DFT results

DFT (PBE) gives WRuB$_{4}$ in P$\bar{6}$m2 a net magnetization of 0.00 μB per atom.
r2SCAN meta-GGA gives Sr4AuN2I in R-3m a computed electronic band gap of 0.93 eV.
r2SCAN meta-GGA predicts that La2Fe17 in R-3m has a density ρ of 7.45 g/cm3, an energy above the convex hull of competing phases of 81 meV atom⁻¹, a cohesive energy of 4.51 eV per atom and an electronic DOS g(E$_{F}$) of 0.65 per eV per atom.
r2SCAN+rVV10 gives CsFe$_{2}$TeSe$_{2}$ in Cmcm an atomic volume of 29.1 Å^3/atom.
r2SCAN meta-GGA gives YNb2Mo2Fe8 in P6/mmm a computed electronic band gap of 0.00 eV.
In the lab, NiTe (P63/mmc) shows a density of 8.5 g/cm³ (NiAs type, X-ray density, X-ray powder diffraction). DFT (PBEsol) predicts that hexagonal nickel monotelluride has a density ρ of 8.75 g/cm3 and an electronic DOS g(E$_{F}$) of 0.65 per eV per atom.
r2SCAN meta-GGA predicts that NaTaS2 in P63/mmc has a computed electronic band gap of 0.77 eV.
In experiments on RbNbO3 (P-1), the volume is 17.27 Å³/atom (diffraction). r2SCANh predicts that RbNbO$_{3}$ (rubidium niobate) in R3m has an atomic volume of 13.6 Å^3/atom.
r2SCAN meta-GGA gives CuGa$_{3}$P$_{2}$Se$_{2}$ in P$\bar{4}$m2 a density ρ of 4.87 g/cm3, an energy above the convex hull of competing phases of 8 meV atom⁻¹ and a cohesive energy of 3.57 eV per atom.
G0W0 from r2SCAN, before the exciton predicts that TiNBr (titanium nitride bromide) in Pca2$_{1}$ has a computed QP gap E$_{g}$ (G₀W₀, no e–h interaction) of 3.62 eV.
HSE06 hybrid DFT gives Li5CuN2 in P6/mmm an atomic volume of 10.7 Å^3/atom.
DFT (PBE) predicts that MnCoB in P$\bar{6}$2m has an atomic volume of 9.3 Å^3/atom.
Experimentally, Rb2Te (phase not stated) has a band gap of 3.3 eV. r2SCAN meta-GGA gives Rb$_{2}$Te (dirubidium telluride) in P6$_{3}$/mmc a computed electronic band gap of 2.01 eV.
DFT (PBE) gives Pt$_{8}$Pb in I4/mmm an enthalpy of formation of 0.01 eV per atom.
r2SCAN+rVV10 gives Ti(TeO$_{3}$)$_{2}$ in P3 a net magnetization of 0.00 μB per atom.
r2SCAN+D4 gives (Se3S5)(Br2)2 in Cm an atomic volume of 32.1 Å^3/atom.
r2SCAN meta-GGA gives LiMnS$_{2}$ in C2/m a computed electronic band gap of 0.00 eV.
r2SCAN meta-GGA gives BiIrSe in P213 (no spin) a computed electronic band gap of 0.80 eV.
DD-r2SCANH with spin-orbit coupling gives Cs2O2 in Immm a smallest vertical gap relative to the band gap E$_{g}$, both from DD-r2SCANH of 0.06 eV.
DFT (PBE) gives 3R-tantalum carbosulfide an atomic volume of 17.9 Å^3/atom.
DFT (PBE) predicts that paolovite (Pd$_{2}$Sn) has an enthalpy of formation of -0.53 eV per atom.
DFT (PBE) gives BeP$_{2}$O$_{6}$ (beryllium polyphosphate) in I$\bar{4}$2d a net magnetization of 0.00 μB per atom.
When FeSbS (P21/c) is measured, the volume is 16.59 Å³/atom (diffraction). DFT (PBE) predicts that FeSbS in P2$_{1}$/c has an atomic volume of 17.1 Å^3/atom.
r2SCAN meta-GGA gives MnNi$_{3}$CuGa in C2 an atomic volume of 11.6 Å^3/atom.
r2SCAN meta-GGA predicts that LuTiF$_{6}$ in Fm$\bar{3}$m has an atomic volume of 17.2 Å^3/atom.
r2SCAN meta-GGA predicts that FeTi2O5 in Cmcm has a computed electronic band gap of 0.50 eV.
r2SCAN meta-GGA gives ordered Tm$_{2}$Se$_{0.5}$S$_{2.5}$ in P1 (remark: 4f moments left out) a net magnetization of 0.00 μB per atom.
r2SCAN meta-GGA predicts that NaZn4Sb3 in R-3m has a density ρ of 5.48 g/cm3, an energy above the convex hull of competing phases of 24 meV atom⁻¹, a cohesive energy of 2.00 eV per atom and an electronic DOS g(E$_{F}$) of 0.12 per eV per atom.
r2SCAN+rVV10 predicts that Yb$_{3}$PbO in Pm$\bar{3}$m has a shear modulus μ of 51.6 GPa and a Young modulus of 124 GPa.
r2SCAN meta-GGA predicts that Fe3Co4Si in P4/nmm has a computed electronic band gap of 0.00 eV.
DD-RSH-CAM with spin-orbit coupling predicts that NaTl$_{2}$LuF$_{6}$ in I4/m has a computed electronic band gap of 7.26 eV.
r2SCAN meta-GGA gives Li$_{3}$EuMoN$_{4}$ in I222 a maximum local magnetic moment of 6.19 Bohr magnetons, a saturation magnetization of 0.65 T, a magnitude of the spin polarization at the Fermi level of 100 % and an energy of the lowest non-ferromagnetic order relative to the ferromagnetic state of 17 meV per magnetic atom.